DFT results

When In1 S1 (orthorhombic, Pnnm) is measured, the electron mass is 0.4 m_e.
Task: estimate the rev-vdW-DF2 result for In1 S1 (P6_3/mmc).
Answer: CBM effective mass 0.13 m₀

Task: estimate the PBEsol result for KLiTaNbO6 (R3) (remark: doubtful).
Answer: hole conductivity effective mass (directional harmonic mean) 1.870 m₀

Q: What does SevenNet-l3i5 (machine-learned potential) give for Hf1 O6 Pb1 Sr1 Ti1 (Pmmm) (remark: doubtful: the cell and its end members may not have kept one structure)?
A: The mixing enthalpy with respect to P4/mmm Sr2HfTiO6 and P4/mmm Pb2HfTiO6 is -1.145 meV/atom.

Experiment gives Au1 Hf2 (I4/mmm) a volume of 20.19 Å³/atom (diffraction).
Task: estimate the PET-OMat-S (machine-learned potential) result for Au1 Hf2 (I4/mmm).
Answer: cell volume per atom 20.6 Å3/atom

Q: What does r2SCAN+rVV10 give for the (001) face of Ni1 O2 Sr1 (Cmcm) (slab thickness = 7.4 Å)?
A: The magnetic moment is 0.25 Bohr magnetons per atom.

Task: estimate the PBE0@PBE result for the (100) face of O4 Si1 Sn1 (P-42_1m) (slab thickness = 4.5 Å).
Answer: electron affinity χ 4.38 eV

Task: estimate the HSE06 result for the (11-20) face of CuPt-ordered InGaAs2 (R3m) (slab thickness = 10.4 Å).
Answer: electron affinity χ 3.86 eV

Task: estimate the PET-OMat-S+D3(BJ) (machine-learned potential) result for the neutral germanium vacancy (V_Ge) (site 1 of 3) in Ge3 N8 Si3 (Pm) (28-atom supercell, elemental reference states).
Answer: E_form 9.17 eV

Task: estimate the PBEsol result for the (010) face of Cu2 In1 O4 Sc1 (C2/m) (slab thickness = 8.1 Å) (remark: doubtful: it includes the strain energy of another functional's geometry).
Answer: specific surface energy 1.06 J m⁻²

Q: What does r²SCAN give for the (100) face of Mo5 W1 (C2/m) (slab thickness = 15.4 Å)?
A: The computed band gap Eg is 0.00 eV.

Q: What does MACE-MPA-0 (machine-learned potential) give for a tellurium dopant on a phosphorus site (Te_P) in As3 P1 Sn4 (Pm-3m) (on 1 of 4 sublattice sites)?
A: The substitutional energy is -0.55 eV.

Q: What does LDA give for the (11-20) surface of Al2GaP2As (P3m1) (3.9 Å film) (remark: doubtful: it includes the strain energy of another functional's geometry)?
A: The specific surface energy is 0.83 J m⁻².